Computed values

| formula | space group | theory | result | measured |
|---|---|---|---|---|
| NaCaB5O6(OH)6·5H2O | P-1 | r²SCANh | a 6.603 angstrom; cell length b 8.739 angstrom; lattice parameter c 12.747 angstrom; interaxial angle alpha 105.22 degrees; lattice angle β 90.38 degrees; lattice angle γ 108.94 degrees | - |
| rocksalt ScN | - | rVV10 | a 4.530 angstrom | a = 4.502 Å (rocksalt) |
| CeRh3 | Pm-3m | LDA | a 3.969 angstrom | a = 4.037 Å (Cu3Au type) |
| monoclinic CuF$_2$ | - | vdW-DF2 | a 3.467 angstrom; cell length b 4.674 angstrom; lattice parameter c 5.445 angstrom; lattice angle β 120.10 degrees | a = 3.294, b = 4.568, c = 5.358 Å (4.2 K, neutron powder diffraction, on the paper's own axes) |
| 1T-TiS$_2$ | - | vdW-DF-cx | a 3.366 angstrom; lattice parameter c 5.606 angstrom | a = 3.4, c = 5.69 Å (CdI2 type) |
| tetragonal TlGaTe$_2$ | I4/mcm | BEEF-vdW | a 8.753 angstrom; lattice parameter c 7.030 angstrom | a = 8.43, c = 6.858 Å (TlSe type, 298 K, X-ray powder diffraction) |
| zincblende BP | F$\bar{4}$3m | BLYP | a 4.596 angstrom | a = 4.538 Å (sphalerite, 298 K, low-temperature form) |
| CsCl-type ScRh | - | r²SCAN+rVV10 | a 3.199 angstrom | a = 3.204 Å (CsCl type) |